Experimentally, the (100) surface of Sn (I41/amd) has a work function of 4.4 eV ((100) face). DFT (PBE) gives the (100) surface of β-Sn [I41/amd] (11.9 Å film) an electron work function of 4.08 eV. RPBE+D3 gives a neutral Te(Se) center (3-fold site) in a sheet of ordered Bi2Te1.5Se1.5 (calculated in a cell of 20 atoms) (remark: doubtful) an electron affinity (EA) of 4.61 eV. DFT-LDA predicts that the (11-20) surface of HCdOCl [P63mc] (3.7 Å film) has an IP of 7.79 eV. r2SCAN meta-GGA predicts that ordered TaAs1.5P0.5 [Cm, no. 8] has a calculated E_gap (HOMO-LUMO) of 0.019 eV. DFT (PBE) predicts that a (010)-oriented surface of MgCdZnO3 [Cm, no. 8] (5.0 Å slab) has an IP of 5.47 eV. DFT (PBE) predicts that TiTaRuCo [P4mm, no. 99] has a net magnetic moment μ of 0.39 μB/atom. DFT-LDA gives a neutral v(Te) center in Zn4SSeTe2 [Amm2, no. 38] (32-atom supercell, elemental reference states) (remark: doubtful: it includes the strain energy of another functional's geometry) an E_form of 3.75 eV. HSE06@PBE gives the (100) surface of InGaAl2N4 [I-4] (11.5 Å film) an IP of 5.39 eV. PBE+D3(BJ) gives a nanosheet of Pd3P2S8 [P-3m1, no. 164] (layer count 2) a cleaving energy of 0.45 J/m². DFT-LDA gives a (11-20)-oriented surface of MgSiN2 [R-3m, no. 166] (8.5 Å slab) an IP of 4.95 eV. SevenNet-l3i5+D3(BJ) (machine-learned potential) predicts that Zn2PI [R3m, no. 160] (remark: without LO-TO splitting) has a highest phonon wavenumber at q = 0 (without LO–TO splitting) of 344 cm⁻¹. PBEsol+D3(BJ) predicts that CaBi2 [Cmcm, no. 63] (remark: doubtful) has a density of states N(E) averaged over approximately E_F ± 0.2 eV of 0.397 states/eV per atom. DFT (PBE) predicts that a (001)-oriented surface of Ni2Cu2Al3 [C2/m, no. 12] (17.6 Å slab) has a density of states N(E) averaged over approximately E_F ± 0.2 eV of 0.394 states/eV per atom. When bulk ZnSiP2 (chalcopyrite, I-42d) is measured, the band gap is 2.07 eV. DFT (PBE) gives a (11-20)-oriented surface of ZnSiP2 [P3m1, no. 156] (5.6 Å slab) a calculated band gap of 0.00 eV. DFT (PBEsol) predicts that a neutral In(Al) center (site 1 of 3) in ordered In0.5Al1.5O3 [R3, no. 146] (calculated in a cell of 40 atoms) has a mean outward NN displacement Δr around the defect of 0.165 Å and a maximum host-atom displacement Δr_max of 0.198 Å. DFT-LDA gives a sheet of CuSnO2 [P4mm] (2 layers) (remark: doubtful) a density of states N(E) averaged over approximately E_F ± 0.2 eV of 0.312 states/eV per atom. DFT (PBEsol) gives an O(N) center (next to 2 Nb, 3 Ta and 1 Ti) in TiTa2Nb2N5 [C2/m, no. 12] (O doping level: 5%) a unit-cell parameter a of 9.765 Å, a cell length b of 4.317 Å, a lattice constant c of 6.883 Å, an average distance from the impurity site to the 6 nearest atoms of 2.325 Å and a lattice volume change on a per-atom basis of 0.376 %. PW91 gives a (110)-oriented surface of ordered Si1.5Ge0.5C [C2221, no. 20] (9.1 Å slab) (remark: doubtful: it includes the strain energy of another functional's geometry) a surface formation energy of 1.12 J/m². HSE06 hybrid DFT predicts that a (11-20)-oriented surface of SrZrO2 [R3m, no. 160] (7.3 Å slab) (remark: doubtful) has a calculated band gap of 0.34 eV. rev-vdW-DF2 gives a sheet of WMoO6 [Amm2] (1 layer) (remark: doubtful) an electron affinity (EA) of 8.85 eV. PBE0@PBE gives a (010)-oriented surface of ordered Ga0.5Al0.5N [Cm, no. 8] (7.9 Å slab) a calculated lowest direct band-gap energy E_dir of 4.079 eV. r²SCAN+D3(BJ) gives an As(S) center (site 4 of 4) in ordered W0.25Mo0.75S2 [Pmm2, no. 25] (1 out of 16) a substitution energy E_sub of 2.05 eV. DFT (PBE) gives the (11-20) surface of Cd2SeTe [P3m1] (4.4 Å film) an electron affinity (EA) of 3.47 eV. DFT (PBEsol) predicts that a Ni(Ir) center in C15 YIr2 [Fd-3m, no. 227] (1 out of 16) has a unit-cell parameter a of 7.470 Å, an average distance from the impurity site to the 6 nearest atoms of 2.595 Å and a lattice volume change on a per-atom basis of -1.002 %. HSE06 hybrid DFT predicts that a neutral As vacancy (next to 2 Al and 2 In) in InAl2As2Sb [Imm2] (30-atom cell) has a M_tot per cell of 1 Bohr magnetons and a maximum atom-resolved spin moment of 0.093 Bohr magnetons. DFT (PBE) predicts that NaHTeO4 [P21/c, no. 14] has a unit-cell parameter a of 5.573 Å, a cell length b of 8.393 Å, a lattice constant c of 9.427 Å and a β (conventional cell) of 109.2 °. PBE+D3(BJ) gives Sr2CaPbO [P4/mmm, no. 123] (remark: doubtful: the cell and its end members may not have kept one structure) an excess enthalpy over a mechanical mixture of Pm-3m Sr3PbO and Pm-3m Ca3PbO of 20.97 meV/atom. PET-OMat-S (machine-learned potential) predicts that TiSnSe4 [Imma, no. 74] has a softest optical mode frequency at q = 0 (negative if unstable) of -92.01 cm⁻¹. DFT (PBEsol) gives a (10-10)-oriented surface of MgScPtSi [P63mc, no. 186] (3.7 Å slab) an average nearest-neighbor distance of 2.451 Å, a film thickness t from the outermost nuclear positions of 2.879 Å and a shortest nearest-neighbor distance of 2.320 Å. In the lab, SnO2 (P42/mnm) shows a volume of 11.92 Å³/atom (diffraction). DFT (PBEsol) gives rutile SnO2 an average volume per atom of 12.1 Å^3/atom. PBE+D3(BJ) predicts that Ti3F6Br4Cl2 [C2/m, no. 12] (remark: doubtful) has a mean clamped-ion dielectric constant of 3.663. r2SCAN meta-GGA gives a neutral C(Ge) center (next to 3 C) in Ge3C [R3m, no. 160] (28-atom host supercell, Ge-rich regime) an E_form of 2.61 eV.